First-principles data

[PBEsol, at 300 K with vibrations] GeLiRh (#129): volume at 300 K with vibrations by PBEsol = 16.59 Å³ per atom
[DFT (r2SCAN)] HgMo6Se8 (#148) (remark: the magnetic order is undecided): magnetic moment = 0.12 μB per atom
[r²SCAN+rVV10] MnO3Pt (#62): theoretical least direct gap = 0.57 eV
[DFT-PBEsol] Fe7Ge6Nb4 (#229): largest atomic moment = 0.54 μB, magnetisation = 0.13 T, size of the spin polarisation at Fermi level = 59 %
[DFT (r2SCAN)] LaSiZr (#129): volume = 25.3 Å³ per atom
[hybrid DFT (HSE06)] ordered CuGa0.5Al0.5Se2 (#17): theoretical least direct gap = 1.80 eV
[DFT (r2SCAN)] Hf2Ni2P (#63): largest atomic moment = 0.15 μB, magnetisation = 0.07 T, size of the spin polarisation at Fermi level = 16 %, lead of parallel spins over the best other order = 7 meV per magnetic atom
[DD-r²SCANH with spin-orbit coupling] GaHfO6Ta (#149): theoretical band gap = 5.89 eV
[r²SCAN+rVV10] Ag2Cl5IRe (#74): theoretical band gap = 0.75 eV
[r²SCAN+rVV10] CsF5Tl4 (#12): magnetic moment = 0.00 μB per atom
[PBE linear response, Monte Carlo] Fe7Sn (Im-3m), transition: Curie: Curie temperature by linear response = 1106 K
[DFT (r2SCAN)] AuF4Li (#15): formation energy = -1.92 eV per atom
[DFT (r2SCAN)] Al2Ga2IrRe (#22): formation energy = -0.50 eV per atom
[DFT (r2SCAN)] BiSBr (Pnma): theoretical band gap = 2.36 eV; vs measured: band gap = 1.95 eV (experimental value quoted from Springer Materials)
[r²SCAN+rVV10] 1T-NbTe2: volume = 27.2 Å³ per atom; vs measured: NbTe2 (C2/m): volume = 26.20 Å³/atom (diffraction)
[DFT (r2SCAN)] BiCaRh (#189): formation energy = -0.62 eV per atom